First-principles data

We ran TM on palmierite-type Ba$_{3}$Nb$_{2}$O$_{8}$ in R-3m, rhombohedral and found that its computed band gap is 4.6 eV.

We ran BEEF-vdW on ZrTi$_{4}$Ir(100) in C2/m, monoclinic (12.1 Å thick film) and found that its computed band gap is 0.0 eV.

When Cu$_{2}$ZrTe$_{3}$ in C2/m, monoclinic is calculated with r2SCAN, the computed band gap is 0.0 eV.

When Mg$_{2}$LaPd(100) in Cmcm, orthorhombic (10.7 Å thick film) is calculated with MVS, the computed band gap is 0.0 eV.

When a 2D sheet of Nb$_{3}$Se$_{2}$ in I4/mmm, tetragonal (layer number N = 1) is calculated with r2SCAN+D3(BJ), the computed band gap is 0.0 eV.

When the (010) surface of Sc2Ag2SnS6 in C2/m (16.7 Å film) is calculated with r2SCAN, the computed band gap is 1.0 eV.

As measured, Ba2Ag2CoO2Se2 (I4/mmm) has a band gap of 1.49 eV (optical). When Ba$_{2}$Ag$_{2}$CoO$_{2}$Se$_{2}$ in I4/mmm, tetragonal is calculated with r2SCAN, the computed band gap is 0.0 eV.

We ran HSE06 on EuSnF7 in P21 and found that its computed band gap is 5.1 eV.

We ran HSE06 on Ta$_{4}$Cr(100) in I4/m, tetragonal (3.6 Å thick film) and found that its computed band gap is 0.0 eV.

When the (11-20) surface of LiLuSTe in P3m1 (8.2 Å film) is calculated with HISS+SOC, the computed band gap is 3.3 eV.

When Ta$_{3}$VW$_{4}$(110) in P4/mmm, tetragonal (6.7 Å thick film) is calculated with HSE06, the computed band gap is 0.0 eV.

We ran HSE06 on TiTaW$_{2}$(010) in Imm2, orthorhombic (6.8 Å thick film) and found that its computed band gap is 0.0 eV.